First-principles data

[r2SCAN+rVV10] C36H26S4 [P-1, No. 2]: volume = 10 A^3/atom
[r²SCAN] Ba2Pd6GaAl [R-3m, No. 166]: volume = 22 A^3/atom
[r²SCAN] TiCu2Al3 [Cmmm, No. 65]: volume = 14 A^3/atom
[r2SCAN+rVV10] C10H3Br2Cl2IN2 [P1, No. 1]: volume = 16 A^3/atom [observed: volume = 16.71 Å³/atom (110 K, diffraction)]